Simulation summary

formula	space group	system	method	result	lab value
Hf4C3N	Pm-3m, no. 221	isolated Cu impurity	r²SCAN	enthalpy of solution of Cu 2.05 eV; solution energy of Cu referenced to its chemical potential at saturation 2.17 eV; volume change per Cu solute atom 8.8 Å³; ΔH_sol(saturation) − ΔH_sol(elemental reference) 0.13 eV	-
Maddrell's salt (NaPO3)	-	-	r²SCAN	V/N 12.6 Å³/atom	NaPO3 (Pnma): volume = 13.46 Å³/atom (diffraction)
AuAlSe2	C2, no. 5	-	r²SCAN	calculated Eg^dir 2.61 eV	-
Nb3Si2	P4/mbm, no. 127	-	r²SCAN	B0 203 GPa	-
Ca5V3O13	P-3, no. 147	-	r2SCAN+U	heat of formation -2.98 eV atom⁻¹	-
Cu2CdGeO4	I-42m, no. 121	face: (0 0 1)	r2SCAN, with faces that a learned potential relaxed and DFT didn't	E_form of a 5 nm particle from MLFF-relaxed slabs not re-relaxed in DFT -0.982 eV atom⁻¹	-
Cs2SrTaO3F3	R3m, no. 160	-	DD-RSH-CAM with spin-orbit coupling	calculated E_gap 8.85 eV	-
Ta3Sb	P4/nmm	-	r²SCAN	shear modulus of elasticity 37 GPa; Young's modulus 93 GPa	-